Simulation summary

According to HSE06+D3(BJ), C10H6Cl2AuI4N2 in P-1 has an average DOS within approximately ±0.4 eV of the Fermi level of 0.112 states/eV per atom. According to r2SCAN meta-GGA, In5GaTe8 in I-4 (ε = +3% along [001], all other strain components zero) has an average DOS within approximately ±0.4 eV of the Fermi level of 0.309 states/eV per atom, a strain energy of 3.635 meV atom⁻¹ and a uniaxial tensile stress (negative in compression) of 1.107 GPa. According to r2SCAN meta-GGA, CuAgSi4Sb6 in Cm has an average DOS within approximately ±0.4 eV of the Fermi level of 0.163 states/eV per atom. At the DFT (PBEsol) level, Nb11Ta in Cmmm shows an average DOS within approximately ±0.4 eV of the Fermi level of 1.389 states/eV per atom. At the r2SCAN meta-GGA level, Zr3Mo13 in Amm2 (fixed V3Mo13 cell) shows an average DOS within approximately ±0.4 eV of the Fermi level of 0.585 states/eV per atom. According to HSE06 hybrid DFT, NiPt in P2/m ([001] axis strained uniaxially by +2%) has an average DOS within approximately ±0.4 eV of the Fermi level of 0.343 states/eV per atom, a spin polarisation near the Fermi level of -20.68 % and a maximum site-projected spin moment of 1.294 μB. In the lab, unstrained Ni0.5Pt0.5 (alloy, Fm-3m) shows an ordered moment of 0.28 μB (for Ni, magnetic diffuse neutron scattering). According to r2SCAN+rVV10, Ti8FeCo3In4 in P1 (under 12 GPa) has an average DOS within approximately ±0.4 eV of the Fermi level of 0.812 states/eV per atom. According to DFT (PBEsol), RuInO4 in P21/c (-1.5% biaxial strain in the (001) plane) has an average DOS within approximately ±0.4 eV of the Fermi level of 0.613 states/eV per atom, a spin polarisation near the Fermi level of -4.80 % and a maximum site-projected spin moment of 0.528 μB. According to DFT (PBEsol), NbSi5CGe5 in P3m1 has an average DOS within approximately ±0.4 eV of the Fermi level of 0.430 states/eV per atom. According to DFT (PBEsol), Rh2CoBi in I4/mmm (magnetic ordering: 120° spiral) has an average DOS within approximately ±0.4 eV of the Fermi level of 1.026 states/eV per atom, a maximum site-projected spin moment of 1.632 μB and a total energy relative to the calculation initialised with parallel magnetic moments of 75.23 meV per Co atom. According to DFT (PBEsol), HfMoSn2S8 in C2/m (-0.8% (001) biaxial strain) has an average DOS within approximately ±0.4 eV of the Fermi level of 0.442 states/eV per atom, a strain energy of 0.881 meV atom⁻¹ and a mean in-plane stress σ_∥ (positive = tensile) of -0.726 GPa. At the r2SCAN meta-GGA level, W3MoMn8 in P3m1 shows an average DOS within approximately ±0.4 eV of the Fermi level of 1.226 states/eV per atom. According to SG4, Tl-2212 (Ba2CaCu2Tl2O8) (under 8 GPa) has an average DOS within approximately ±0.4 eV of the Fermi level of 0.154 states/eV per atom. At the DFT (PBEsol) level, La4Y2Ge3Se3 in P-1 shows an average DOS within approximately ±0.4 eV of the Fermi level of 0.404 states/eV per atom and a relative energy vs. C2/m ordering of 0.075 meV atom⁻¹. According to r2SCAN+D3(BJ), Hf3VS8 in R-3m has an average DOS within approximately ±0.4 eV of the Fermi level of 0.270 states/eV per atom, a spin polarisation near the Fermi level of 80.19 % and a maximum site-projected spin moment of 1.158 μB. At the DFT-LDA level, Ta2Pt9Ni in P4/mmm shows an average DOS within approximately ±0.4 eV of the Fermi level of 0.796 states/eV per atom, a spin polarisation near the Fermi level of -14.15 % and a maximum site-projected spin moment of 0.310 μB. According to rev-vdW-DF2, Mo3Ti2Se7Te3 in P3m1 has an average DOS within approximately ±0.4 eV of the Fermi level of 0.533 states/eV per atom. At the optPBE-vdW level, Co5GaC2 in Immm (+1% (001) biaxial strain) shows an average DOS within approximately ±0.4 eV of the Fermi level of 0.858 states/eV per atom and a maximum site-projected spin moment of 0.810 μB. At the DFT (PBEsol) level, Fe5Pt6Pd in Cmmm (spins alternating (100) planes) shows an average DOS within approximately ±0.4 eV of the Fermi level of 1.346 states/eV per atom, a maximum site-projected spin moment of 2.935 μB and a ΔE relative to the FM-initialized calculation of 173.0 meV per Fe atom. According to HSE06 hybrid DFT, Sr2AgHgBi2 in P3m1 (-1.5% (0001) biaxial strain) has an average DOS within approximately ±0.4 eV of the Fermi level of 0.173 states/eV per atom. At the HSE06+D3(BJ) level, P in Immm (under 4 GPa) shows an average DOS within approximately ±0.4 eV of the Fermi level of 0.191 states/eV per atom. At the AM05 level, Mg2Ga in P-62c (under 2 GPa) shows an average DOS within approximately ±0.4 eV of the Fermi level of 0.333 states/eV per atom. At the r2SCAN meta-GGA level, La8P4Se2S in C2/m shows an average DOS within approximately ±0.4 eV of the Fermi level of 0.547 states/eV per atom. According to WC, Pt5Ge in C2/m has an average DOS within approximately ±0.4 eV of the Fermi level of 0.803 states/eV per atom.